Calculated properties

NdFe4B4 (P42/n) by r2SCAN -> plasma frequency ω_p 1.15 eV, root mean square (RMS) electron velocity on the Fermi surface 1.20 ×10⁵ m/s, ρ·λ 48.3 ×10⁻¹⁶ Ω m², lowest Drude plasma frequency 1.09 eV, largest principal value of ω_p 1.25 eV, figure of merit ρλ along the optimal transport axis 44.2 ×10⁻¹⁶ Ω m²
Ag₂AsS₂ (C2/m, no. 12) by r2SCAN -> Ag 4d PDOS at E_F (states/eV/Ag atom) 0.048, As 4s PDOS at E_F (states/eV/As atom) 0.023, As 4p PDOS at E_F (states/eV/As atom) 0.27, S 3p PDOS at E_F (states/eV/S atom) 0.11
Sr₂HgO₂Br₂ (C2/m, no. 12) by r2SCAN -> shear modulus μ 15.4 GPa, Young's modulus E 41.3 GPa, ν 0.34, crystallographic density D_x 5.71 g/cm3, bulk modulus of elasticity 43.7 GPa, universal anisotropy factor A_U 0.60
V₂O₃ (Iba2, no. 45) by HSE06 -> computed E_g^dir 2.37 eV; vs experimental value: V2O3 (C2/c): band gap = 0.6 eV (at an unstated temperature)